At the LDA level, C<sub>8</sub>H<sub>2</sub>Cl<sub>4</sub>O<sub>4</sub> [#12] (under 6 GPa) (remark: doubtful) shows a m<sub>e</sub>* of 1.70 m₀.
At the rVV10 level, TaSe<sub>5</sub> [#63] (under 1.5 GPa) shows an average volume per atom of 24.5 Å³/atom.
At the r2SCAN level, Cu<sub>4</sub>Ag<sub>2</sub>Al<sub>9</sub> [#12] (+1.5% axial strain along [010] at fixed cross-section) shows an electronic density of states near the Fermi level (within about 0.4 eV) of 0.302 states/eV per atom, an E<sub>strained</sub> − E<sub>unstrained</sub> of 1.843 meV atom⁻¹ and an applied uniaxial stress (σ > 0 for tension) of 2.772 GPa.
At the LDA level, TaMo<sub>2</sub>Si<sub>2</sub>C<sub>5</sub> [#156] shows a ΔH<sub>f</sub> of 0.27 eV atom⁻¹.
According to r2SCAN+D3(BJ), BaAs2F8 [C2/m] has a ΔH<sub>f</sub> of -2.78 eV atom⁻¹.
At the BEEF-vdW level, Au<sub>3</sub>Cu<sub>2</sub> [#164] (uniaxial [11-20] strain of +3.6%) (remark: doubtful) shows an E<sub>strained</sub> − E<sub>unstrained</sub> of 0.795 meV atom⁻¹.
At the r2SCAN level, GaBiSe2 [C2/c] shows an average volume per atom of 25.8 Å³/atom.
At the PBEsol level, HfFe<sub>2</sub>Pd<sub>9</sub> [#123] ((110)-plane biaxial strain: -1%) shows an electronic density of states near the Fermi level (within about 0.4 eV) of 0.841 states/eV per atom, a near-E<sub>F</sub> spin polarization of -35.55 %, a largest local magnetic moment (spin contribution) of 3.372 Bohr magnetons, an E<sub>strained</sub> − E<sub>unstrained</sub> of 3.149 meV atom⁻¹ and an average in-plane normal stress (+ tensile, − compressive) of -3.450 GPa.
According to r2SCAN, Cu2SrCaMg2Si2N6 [C2] has an average volume per atom of 12.2 Å³/atom.
At the r2SCAN level, white tin (tin) (uniaxial [001] strain of -1.2%) shows a cell length a of 5.884 Å, a cell length c of 3.177 Å, a crystal density of 7.169 g cm⁻³, an average nearest-neighbor distance of 3.047 Å, a d<sub>min</sub>(Sn–first shell) of 3.047 Å and a distance from Sn to its farthest first-shell neighbor of 3.177 Å. Experimentally, unstrained Sn (bct, I41/amd) has a = 5.83, c = 3.18 Å (293 K). Experimentally, unstrained Sn (white, tetragonal, I41/amd) has a density of 7.287 g/cm³.
At the rev-vdW-DF2 level, TlGaSSe [P3m1] (+2.25% uniaxial strain along [1-100]) shows an average volume per atom of 26.2 Å³/atom.
According to r2SCAN, Ta4MoRuC2N4 [Cm] (+1.5% biaxial strain in the (001) plane, other dimensions held) has a calculated band gap of 0.00 eV.
According to r2SCAN, kesterite CZTSe has an average volume per atom of 23.1 Å³/atom. As measured, Cu2ZnSnSe4 (I-42m) has a volume of 22.93 Å³/atom (diffraction).
According to PET-OMAD-S+D3(BJ) (machine-learned potential), beta-beryllium oxide ((001)-plane biaxial strain: -1%) has a frequency of the lowest Γ-point optical mode (negative values denote imaginary frequencies) of 143.5 1/cm.
According to r2SCAN+rVV10, CrGaSe<sub>3</sub> [#11] (ferromagnetically ordered) has an average volume per atom of 23.5 Å³/atom. Measurements on CrGaSe3 (Pnma) find a volume of 23.41 Å³/atom (diffraction).
At the HSE06 level, manganese aluminum boride MAB phase shows an electronic density of states near the Fermi level (within about 0.2 eV) of 0.102 states/eV per atom, a near-E<sub>F</sub> spin polarization of 99.25 % and a largest local magnetic moment (spin contribution) of 0.625 Bohr magnetons. Experiment gives Mn2AlB2 (Cmmm) an ordered moment of 0.71 μB (for Mn, 1.6 K, neutron powder diffraction).
According to OFR2, Pd7In [I4/mmm] has an electronic density of states near the Fermi level (within about 0.2 eV) of 1.246 states/eV per atom.
According to GLLB-SC, ordered SnS<sub>0.5</sub>Se<sub>0.5</sub> [#26] has a reciprocal of the direction-averaged inverse hole effective mass of 0.521 m₀.
According to r2SCAN, Li<sub>2</sub>PbCrO<sub>4</sub> [#121] has a magnetization M of 0.25 Bohr magnetons per atom.
According to MACE-MPA-0 (machine-learned potential), tetragonal strontium stannate (uniaxial [110] strain of -1.2%) has an E<sub>strained</sub> − E<sub>unstrained</sub> of 1.258 meV atom⁻¹ and an applied uniaxial stress (σ > 0 for tension) of -2.470 GPa.
At the SOGGA level, Ni<sub>2</sub>AuSn [#38] shows a reflectance R at λ = 589 nm of 48.95 %, a n(589 nm) of 2.533, an extinction coefficient at 589 nm of 2.714, a n(193 nm) of 1.505 and an extinction coefficient at 193 nm of 2.127.
At the r2SCAN level, MnCo<sub>5</sub>Ga<sub>4</sub> [#123] (remark: doubtful: the cell isn't fully relaxed) shows a ΔH<sub>f</sub> of -0.21 eV atom⁻¹.
At the PBEsol level, ordered TlCd<sub>0.5</sub>Zn<sub>0.5</sub>F<sub>3</sub> [#225] shows a bulk modulus B<sub>0</sub> of 77 GPa.
According to SG4, Pd<sub>2</sub>Al [#62] has an average volume per atom of 14.1 Å³/atom.